DFT results

| formula | symmetry | functional | mean atomic volume [Å³ per atom] | experiment |
|---|---|---|---|---|
| CuS2 | R-3m | DFT (PBEsol) | 16.6 | CuS2 (P21): volume = 15.50 Å³/atom (293 K, diffraction) |
| Hf2S3Te | #12 | r2SCAN+D3(BJ) | 24.6 | - |
| Mn2FePtNi4 | #2 | DFT (PBEsol) | 11.5 | - |
| CuO | #131 | DFT (PBEsol) | 10.7 | CuO (C2/c): volume = 10.13 Å³/atom (diffraction) |
| B4PAsSb2 | #160 | HSE06 hybrid DFT | 15.2 | - |
| CoPt3 | #139 | MEAM (force field) | 14.3 | CoPt3 (Pm-3m): volume = 14.06 Å³/atom (diffraction) |
| Ti2TaMo2 | #166 | DFT-LDA | 15.6 | - |
| YbPd5 | #191 | SevenNet-0 (machine-learned potential) | 18.2 | - |
| HfTiMnRu | F-43m | MACE-MPA-0 (machine-learned potential) | 15.3 | - |
| PtPdV6Ge4 | #6 | r2SCAN meta-GGA | 14.1 | - |
| Zn2VO4 | #227 | DFT (PBEsol) | 10.5 | - |
| MgHgS2 | Cm | DFT (PBEsol) | 23.9 | - |